First-principles data

1. Mn2GaAlPb2 [P4mm]: SCAN (remark: doubtful: it includes the strain energy of another functional's geometry) ΔH_f 0.01 eV/atom
2. ReMoS4 [P-6m2]: LDA (remark: doubtful: it includes the strain energy of another functional's geometry) ΔH_f -0.78 eV/atom
3. HfZr2TiO8 [P2], P2 ordering, 25% unlike pairs: r2SCAN ΔH_f -3.68 eV/atom
4. MoFeGa [I4mm]: RPBE (remark: doubtful) ΔH_f -0.01 eV/atom
5. Dy3Co2PtIn3 [P-62m]: PBE ΔH_f -0.50 eV/atom
6. V6SiAs [Pm-3]: MACE-MPA-0 (machine-learned potential) ΔH_f -0.43 eV/atom
7. C14 Laves phase TiFe2: PET-OMat-S (machine-learned potential) ΔH_f -0.29 eV/atom [expt.: formation enthalpy -81.6 kJ/mol (at 298 K, by solution calorimetry)]
8. Si3C [R3m]: MACE-MPA-0 (machine-learned potential) ΔH_f 0.24 eV/atom
9. CuGe2Zn3O6 [P4mm]: PBE (remark: doubtful: it includes the strain energy of another functional's geometry) ΔH_f -0.92 eV/atom
10. zinc metastannate [Pca21]: MACE-MPA-0 (machine-learned potential) ΔH_f -1.64 eV/atom
11. HfSiC2 [R3m]: LDA ΔH_f -0.02 eV/atom
12. Mg3Zn5O8 [Amm2]: MACE-MPA-0 (machine-learned potential) ΔH_f -2.00 eV/atom